Simulation summary

r²SCAN+rVV10 predicts that tetragonal ZnBe$_{2}$S$_{3}$ (space group No. 82) has a ΔH$_{f}$ of -1.13 eV atom⁻¹.

DFT-r2SCAN gives rhombohedral Co$_{6}$Ir (space group No. 166) a magnetic moment per atom of 1.78 μ_B/atom.

DFT-r2SCAN gives the (010) facet of orthorhombic FeB (space group No. 63) a workfunction of 4.43 eV. As measured, FeB (Pnma) has a work function of 3.6 eV.

r²SCAN+U predicts that monoclinic Cr$_{2}$VO$_{5}$ (space group No. 14) has a density ρ of 4.99 g/cm^3 and a formation energy with respect to competing phases of 17 meV per atom.

r²SCAN+U gives CuVF4 (space group Cmmm) a calculated VBM–CBM gap of 0.00 eV.

DFT-r2SCAN predicts that monoclinic Ba$_{3}$ScInSb$_{4}$ (space group No. 9) has a density ρ of 5.02 g/cm^3 and an E$_{coh}$ per atom of 3.62 eV atom⁻¹.

DFT-r2SCAN gives Mn2CuZn (space group P4mm) a ΔH$_{f}$ of -0.08 eV atom⁻¹.

r²SCAN+U predicts that tetragonal MnMoO$_{4}$ (space group No. 109) has a magnetic moment per atom of 0.83 μ_B/atom.

DFT-r2SCAN predicts that monoclinic Ca$_{2}$Sc$_{2}$O$_{5}$ (space group No. 12) has a magnetic moment per atom of 0.00 μ_B/atom.

OFR2 predicts that MnFeCo2 (space group Fm-3m) has a calculated VBM–CBM gap of 0.00 eV.

DFT-r2SCAN gives orthorhombic LuFe$_{4}$Si$_{2}$ (space group No. 58) a maximum on-site magnetic moment of 2.58 μB, a magnetization of 0.00 T, a magnitude of the spin polarisation of the Fermi-level density of states of 0.00 % and a ferromagnetic stabilization energy relative to the lowest competing magnetic order of -4.9 meV per magnetic atom.

DFT-r2SCAN predicts that ScTa3N6 (space group Ibca) has a volume of 11.8 Å³/atom.

r²SCAN+rVV10 gives MgSiTeO5 (space group P-1) a magnetic moment per atom of 0.00 μ_B/atom.

r²SCAN+rVV10 gives the (0001) facet of trigonal CsTl$_{3}$Cd$_{6}$Te$_{8}$ (space group No. 164) a surface energy per unit area of 0.30 J/m2.

DFT-r2SCAN predicts that Rh4SbTe3 (space group P63/mmc) has a calculated VBM–CBM gap of 0.00 eV.

r²SCAN+rVV10 predicts that rhombohedral Al$_{2}$Se$_{3}$ (space group No. 160) has a volume of 23.0 Å³/atom. Measurements on Al2Se3 (Cc) find a volume of 24.63 Å³/atom (diffraction).

DFT-r2SCAN predicts that tetragonal Y$_{2}$FeNi (space group No. 109) has a volume of 21.3 Å³/atom.

r²SCAN+U gives SrFe4O7 (space group P-31c) a volume of 12.9 Å³/atom.

DFT-r2SCAN predicts that NiSiN2 (space group P42/mmc) has a magnetic moment per atom of 0.00 μ_B/atom.

DFT-r2SCAN gives the (100) facet of tetragonal Ru$_{2}$WO$_{6}$ (space group No. 113) a surface energy per unit area of 1.06 J/m2.

r²SCAN+U gives monoclinic Zn$_{2}$CoMnO$_{4}$ (space group No. 6) a rigidity modulus of 35 GPa and a Young's modulus of elasticity of 96 GPa.

r²SCAN+rVV10 predicts that triclinic SnS(P$_{2}$S$_{6}$) (space group No. 1) has a volume of 23.2 Å³/atom.

DFT-r2SCAN predicts that Mg3NbFeCo (space group F-43m) has a magnetic moment per atom of 0.17 μ_B/atom.

DFT-r2SCAN predicts that CuHfVO5 (space group P-1) has a volume of 10.6 Å³/atom.